Calculated properties

With DFT (PBEsol), we obtain for SnSi2O6 in C222 a maximum first-shell O–neighbour separation r_max of 1.631 angstrom.
Calculations on Cu2CdSnO4 in C2/m (+1.5% (001) biaxial strain, out-of-plane dimension fixed) with DFT (PBEsol) yield a strain energy of 5.878 meV atom⁻¹ and a mean biaxial stress (tension positive) of 4.660 GPa.
With DFT (PBEsol), we obtain for Ti5Al2C3 MAX phase (+0.5% equibiaxial strain in (10-10)) a density of states within about 0.2 eV of the Fermi energy of 0.334 states/eV per atom, a strain energy of 0.710 meV atom⁻¹ and a mean biaxial stress (tension positive) of 1.767 GPa.
With EAM (force field), we obtain for FePtNi6 in Pmm2 (+2% biaxial strain in the (010) plane) a strain energy of 7.988 meV atom⁻¹ and a mean biaxial stress (tension positive) of 5.716 GPa.
Calculations on Ag2InSn in P-6m2 (ε_[0001] = +1.5%, uniaxial) with DFT (PBEsol) (remark: doubtful) yield a ⟨vF⟩ of 9.262 10⁵ m/s.
Calculations on PdSe in P63/mmc (ε_[0001] = +1%, uniaxial) with PET-OMAD-S (machine-learned potential) yield an average volume per atom of 17.8 Å^3/atom. Experiment gives unstrained PdSe (P42/mbc) a volume of 19.50 Å³/atom (153 K, diffraction).
Calculations on PbSi7 in Cm with DFT (PBEsol) yield a density ρ of 3.812 g/cc, an average nearest-neighbor distance of 2.385 angstrom, a unit cell dimension a of 14.71 angstrom, a cell parameter along the b axis of 3.932 angstrom, a c of 6.849 angstrom and a ∠(a, c) of the conventional cell of 117.4 deg.
Calculations on a sheet of H2MnO2 (-1% biaxial strain in its plane) with DFT (r2SCAN) (remark: without LO-TO splitting) yield a highest optical phonon frequency at Γ of 3843 1/cm.